[PET-OMat-S (machine-learned potential)] LiNbO3-type lithium tantalate, (0001) plane strained biaxially by -2.4%: ΔE vs. the undeformed cell = 9.204 meV/atom, avg. in-plane stress (+ = tension) = -5.807 GPa
[PBE] MgCdZnTe3 (#156) (remark: doubtful): total (electronic + ionic) dielectric constant = 10.9
[GLLB-SC] zinc sulfide (#194): calculated electronic band gap = 0.92 eV; vs lab value: ZnS (β, F-43m): band gap 3.54 eV (300 K)
[PBEsol] CdAl4 (#166), uniaxially strained by +2% along [11-20], zero transverse strain: average nearest-neighbor distance = 2.851 Å, min. Al–1NN distance = 2.829 Å, first-shell Al bond distance (max.) = 3.109 Å
[SevenNet-0 (machine-learned potential)] strontium magnesium fluoride (#36): formation energy from the elements = -3.69 eV atom⁻¹
[PBEsol] alpha-quartz silica: volume = 12.9 Å^3/atom; vs lab value: volume 12.58 Å³/atom (diffraction)
[PBE] Ni3PdGeSi3 (#6) (remark: doubtful: it includes the strain energy of another functional's geometry): formation energy from the elements = -0.42 eV atom⁻¹
[vdW-DF-cx] Nb (Im-3m): D(E) averaged from about 0.2 eV below to about 0.2 eV above E_F = 1.482 states/eV per atom, mean carrier speed at the Fermi energy = 5.734 10⁵ m/s
[r2SCAN] AlBN2 (Pmc21), +2% uniaxial strain along [100]: ΔE vs. the undeformed cell = 4.267 meV/atom, tension-positive uniaxial stress = 8.880 GPa
[PET-MAD-S 1.6 (machine-learned potential)] cubic hafnium oxide (#225): relative energy vs. the Pca21 polymorph = 60.49 meV/atom
[PET-OMat-S (machine-learned potential)] TiVO4 (I-4m2): relative energy vs. the Cm polymorph = 20.72 meV/atom
[HSE06@PBE] SnSiO4 (Pc), +2% biaxial strain in the (001) plane, other dimensions held: calculated minimum direct band gap = 4.327 eV
[PBE] Ir2PtNiGe4 (#6): D(E) averaged from about 0.2 eV below to about 0.2 eV above E_F = 0.196 states/eV per atom
[PBEsol] LiMn4O8 (#166), uniaxial strain ∥ [0001]: +2%: a-axis length = 5.633 Å, c = 15.33 Å, crystal density = 4.194 g/cc, average nearest-neighbor distance = 1.925 Å, min. O–1NN distance = 1.892 Å, first-shell O bond distance (max.) = 1.926 Å
[PBE] Sn5SSeTe3 (I4mm), +1% biaxial strain in the (110) plane: a-axis length = 4.450 Å, c = 31.68 Å, crystal density = 5.755 g/cc, average nearest-neighbor distance = 2.929 Å, min. Se–1NN distance = 2.802 Å, first-shell Se bond distance (max.) = 3.401 Å
[MACE-MPA-0 (machine-learned potential)] GeSiO4 (#166): volume = 19.2 Å^3/atom
[r2SCAN] defect chalcopyrite zinc thiogallate, uniaxial strain ∥ [100]: -1%: m_e* = 0.25 m_0
[rSCAN] B1 yttrium monoselenide: calculated electronic band gap = 0.00 eV; vs lab value: band gap 0 eV (a metal, no gap)
[PBEsol] MgHg3Zn4S8 (#6), uniaxial strain ∥ [100]: +1.5%: first-shell Zn bond distance (max.) = 2.412 Å, mean ε_trans = -0.498 %
[PBEsol] wurtzite gallium arsenide: a-axis length = 3.990 Å, c = 6.577 Å, crystal density = 5.299 g/cc, average nearest-neighbor distance = 2.448 Å; vs lab value: a = 3.989, c = 6.564 Å (powder); GaAs (F-43m): density 5.3165 g/cm³ (300 K)
[PBE] iron(III) niobate (#119) (remark: not the ground state): total magnetic moment per atom = 0.81 μB per atom
[PET-OMat-S (machine-learned potential)] HZO (#115), (001) plane strained biaxially by -1%: volume = 11.2 Å^3/atom
[MACE-MPA-0 (machine-learned potential)] Pd2Co2GeSi (#187) (remark: not the ground state): volume = 13.1 Å^3/atom
[revPBE] strontium aluminum tantalate (#123) (remark: doubtful): m_e* = 0.43 m_0